Simulation summary

Cs₃SeO₄F (P4̄3m) was studied in DD-RSH-CAM, where its calculated E_gap equals 9.07 eV.

Within HSEsol, CaMgNb₂B₈ (Immm) is found to have a calculated E_gap of 0.00 eV.

Ba3SrMg2P4 (Cm) was studied in evGW@r²SCAN, where its calculated E_gap equals 1.79 eV.

MgBeSi2As4 (I-4) was studied in TM, where its calculated E_gap equals 1.19 eV.

Hg3TeS2 (C2) (on the lattice of Cd3TeS2) was studied in DD-r²SCANH, where its calculated E_gap equals 1.48 eV.

Within DFT (LDA), Ca₂ZnO₃ (Pnma) is found to have a calculated E_gap of 3.06 eV.

Pt₈Pd₂ZnHg (I4/mmm) was studied in PBEsol+DMFT, where its calculated E_gap equals 0.00 eV.

Within DFT-HSE06, CaFeOS (P21) (-2.4% biaxial strain in the (100) plane) is found to have a calculated E_gap of 3.05 eV. Experimentally, unstrained CaFeOS (polar hexagonal layered, CaZnOS type, P63mc) has a band gap of 1.43 eV (powder, diffuse reflectance UV-visible spectroscopy).

Within DFT-HSE06, SnSi3 (P-6m2) (on the lattice of GeSi3) is found to have a calculated E_gap of 0.00 eV.

Within HISS, Au₂Cu₂InSn (I4mm) is found to have a calculated E_gap of 0.00 eV.

potassium iodate (KIO₃) (Pmn2₁) was studied in DFT-HSE06, where its calculated E_gap equals 3.79 eV. Experimentally, KIO3 (P1) has an optical gap of 4.02 eV (single crystal, 298 K, optical absorption edge).

Within HISS, Ti₅Ru (Cmmm) is found to have a calculated E_gap of 0.00 eV.

solid hydrogen peroxide (HO) (external pressure of 8 GPa) was studied in DD-RSH-CAM, where its calculated E_gap equals 10.90 eV.

In₄N₃As (Pm) (constrained to the In₄N₃P lattice) was studied in DFT-HSE06, where its calculated E_gap equals 0.00 eV.

Y₂Ga (I4/mmm) was studied in optPBE-vdW, where its calculated E_gap equals 0.00 eV.

Within DFT-r2SCAN, SrAg2Al3 (P6/mmm) (on the lattice of SrPd2Al3) is found to have a calculated E_gap of 0.00 eV.

Within GW (G₀W₀@PBEsol), W2VMo (Fm-3m) is found to have a calculated E_gap of 0.00 eV.

Cd₃HgZn₂Se₆ (P1) was studied in DFT-PBEsol, where its calculated E_gap equals 0.34 eV.

Within M06-HF, wurtzite magnesium telluride (P6₃mc) is found to have a calculated E_gap of 7.51 eV. In experiments on it, the band gap is 3.49 eV (β, wurtzite, direct).

In2B2PSb3 (R3m) was studied in GAM, where its calculated E_gap equals 0.00 eV.

Within DFT-r2SCAN, In₃AlAs₂Sb₂ (Cmm2) (+1% [010] uniaxial strain, lateral dimensions fixed) is found to have a calculated E_gap of 0.20 eV.

Be₂Cd₃S₃Te₂ (R3m) was studied in r²SCAN+rVV10+SOC, where its calculated E_gap equals 0.18 eV.

Within mBEEF, MgMoTeO6 (P312) (on the lattice of MgMnTeO6) is found to have a calculated E_gap of 0.85 eV.

Within AM05, BaSrZr2O6 (I-42m) is found to have a calculated E_gap of 3.52 eV.